DFT results

Compound  Space group  System  Functional  Theoretical E$_{gap}$ [eV]  experiment
Sn$_3$Ta$_3$C$_4$Ge$_2$  P3m1, no. 156  -  r²SCAN  0.00  -
HgTe  P3221  +1.5% biaxial strain in the (0001) plane  GW (G0W0 from PBE)  0.70  unstrained HgTe (phase not stated): band gap 0.0 eV (zero-gap material)
stishovite (SiO$_2$)  P4$_2$/mnm, no. 136  -  PBE0@PBE  8.26  optical gap 8.75 eV (single crystal, 290 K, optical absorption threshold)
TlGeI$_3$  R3m, no. 160  +1.6% strain along the [0001] axis, no transverse cell relaxation  GW (G0W0 from PBE)  1.59  -
Sn2CdZnO4  Pm  -  HSE06@PBE  1.28  -
W2S3Se  -  sheet, +2% biaxial strain in its plane  MS2  1.34  -
Ag$_2$CeAs$_2$  P-3m1, no. 164  under biaxial strain of -0.5% in the (10-10) plane  PBEsol+D3(BJ)  0.39  -
Cu$_3$Al$_4$  C2/m, no. 12  with the lattice vectors of Ni$_3$Al$_4$  LDA  0.00  -
HfSSe  P3m1, no. 156  -  LAK  1.09  -
Sn2HgSeTe2  P-3m1  -  revPBE  0.00  -
β-Y$_2$Si$_2$O$_7$  C2/m, no. 12  +1% strain along the [001] axis, no transverse cell relaxation  HSE06  6.52  -
Sr$_3$HfF$_{10}$  Pmmm, no. 47  -  AM05  4.84  -
Ga$_8$P$_5$As$_3$  Pm, no. 6  -  HSE06@PBE  1.65  -
Ga$_4$Se$_3$S  P3m1, no. 156  -  GW (G0W0 from PBE)  1.84  -
Sr$_2$HfSnO$_6$  Fm-3m, no. 225  -  PBEsol  4.01  -
BN  P-6m2, no. 187  -  r2SCAN+rVV10  4.86  optical gap 6.04 eV (deep-UV cryogenic micro-photoluminescence of the exciton)
ScCd$_2$  P6/mmm, no. 191  at a pressure of 3 GPa  vdW-DF-cx  0.00  -
AgNbO$_3$  R3c, no. 161  -  BLYP  2.17  AgNbO3 (phase not stated): band gap 2.86 eV
Ta5NbC3  Cm  -2% biaxial strain in the (100) plane  r²SCAN  0.00  -
cubic PbTiO3  Pm-3m  -  PBE0  3.50  -
perovskite KNiF$_3$  -  -  r²SCAN  3.23  band gap 6.2 eV (cubic perovskite, approximate value)
ScPb$_2$SbO$_6$  P4/mmm, no. 123  -  optB88-vdW  2.24  -
HfSi4C5  P3m1  -  GFN1-xTB (tight binding)  1.25  -
MgZnO$_2$  P3m1, no. 156  uniaxially strained by -3% along [0001]  PBEsol  1.73  Mg0.5Zn0.5O (alloy): band gap 4.5 eV (film, metastable solid solution)